Calculated properties

| Compound | Symmetry | System | Functional | Remark | Calculated band gap [eV] | experiment |
|---|---|---|---|---|---|---|
| X2 phase Y₂SiO₅ | - | (001) in-plane biaxial strain of +1% | HSE06 | - | 6.44 | unstrained Y2SiO5 (C2/c): optical gap 6.69 eV (8 K) |
| Ba₂CdN₂ | I4/mmm, no. 139 | +1% uniaxial deformation along [110] | HSE06@PBE | - | 1.10 | - |
| Fe₃AlInSi₃ | P1̄, no. 2 | (001) in-plane biaxial strain of +1% | GW (G0W0@HSE06) | doubtful | 1.06 | - |
| Mg₃Sn₄GeO₈ | Pm, no. 6 | - | rev-vdW-DF2 | - | 0.68 | - |